Ga2AlN3 [Fmm2], 2D form, 1 layer by r2SCAN+rVV10 => theoretical E_gap 3.1 eV [lab value: Ga2AlN3 (alloy, P63mc): band gap 4.09 eV (film, photoluminescence peak)]
NbMoS2Se2 [P-6m2] by rev-vdW-DF2 => average DOS within approximately ±0.4 eV of the Fermi level 0.489 states/eV per atom
Ga5Ba [P6/mmm] by DFT-PBEsol => cell volume per atom 22 Å³/atom
ordered Ga2Te2.5S0.5 [P1] by DFT-PBE => bulk elastic modulus 21 GPa